formula & symmetry & system & method & remark & result & measured \\
\hline
orthorhombic AlGa$_{2}$PAs$_{2}$ & Imm2 & - & PET-MAD-S 1.6 (machine-learned potential) & - & volume 22.0 A^3/atom & - \\
cubic KTO (KTaO$_{3}$) & Pm$\bar{3}$m & V$_\text{Ta}^{×}$ center, simulation box of 35 atoms & PBEsol & - & computed widest DOS gap near the Fermi level E$_{F}$ 2.698 eV; computed energy separation between the highest filled and lowest empty states 0.000 eV & undoped KTaO3 (perovskite, Pm-3m): band gap = 3.5 eV (approximate) \\
orthorhombic GeSi$_{3}$O$_{8}$ & Cmmm & - & PBE & - & lattice constant a 6.069 Å; cell parameter along the b axis 6.115 Å; length of lattice vector c 5.519 Å & - \\
trigonal vanadium disulfide (VS$_{2}$) & P$\bar{3}$m1 & nanosheet, 4 monolayers & PBE+D3(BJ) & - & mean density of states in a window of roughly ±0.2 eV centred on E$_{F}$ 0.685 states/eV per atom & - \\
AlNbO4 & Cmc21 & - & r2SCAN & - & density ρ 4.264 g/cm3; avg. NN distance r$_{NN}$ 1.826 Å; lattice constant a 3.567 Å; cell parameter along the b axis 16.15 Å; length of lattice vector c 4.973 Å; average distance from Nb to its 5 nearest neighbors 1.950 Å & - \\
Co6Pd & C2/m & (100) surface, 8.4 Å film & PBE & - & electron work function 4.65 eV & - \\
tetragonal LaGe$_{2}$NbO$_{8}$ & I$\bar{4}$m2 & - & WC & doubtful & hole eff. mass (directional harmonic avg.) 0.844 m_0 & - \\
rhombohedral BiI3 & R-3 & sheet, 2 layers & PBE+D3(BJ) & - & computed energy gap 2.44 eV & BiI3 (6-layer polytype, R-3): band gap = 2.8 eV (film, 1 layer, scanning tunnelling spectroscopy) \\